Simulation summary

| compound | space group | theory | bulk modulus B_0 [GPa] | measured |
|---|---|---|---|---|
| NaCaPbBiMn6O16 | Pm | r2SCAN+U+rVV10 | 110 | - |
| LiO6SbSnZn | Pnn2, No. 34 | r2SCAN+rVV10 | 153 | - |
| calcium magnesium tin telluride Ca3MgSnTe5 | P3m1, No. 156 | r²SCAN | 42 | - |
| As2Co3Ge | Pnma, No. 62 | r²SCAN | 174 | - |
| Bi7O24Te2W2Y | P1, No. 1 | r2SCAN+U | 84 | - |
| calcium bismuth iodide Ca4BiI5 | C2/m, No. 12 | r2SCAN+rVV10 | 20 | - |
| fayalite (Fe2O4Si) | - | r2SCAN+U | 138 | bulk modulus = 134 GPa (295 K, Voigt-Reuss-Hill average of measured elastic constants) |
| lanthanum copper gold oxide La7Cu16AuO32 | P1, No. 1 | r2SCAN+U | 146 | - |
| O5Sb2Si | P21/c, No. 14 | r²SCAN | 11 | - |
| Sr-Rh-Ga compound Sr5Rh6Ga6 | Im-3m, No. 229 | r²SCAN | 73 | - |
| GeNi8Si7 | P-1, No. 2 | r²SCAN | 176 | - |
| vanadium tungsten molybdenum oxide V2W3MoO17 | P-1, No. 2 | r²SCAN | 40 | - |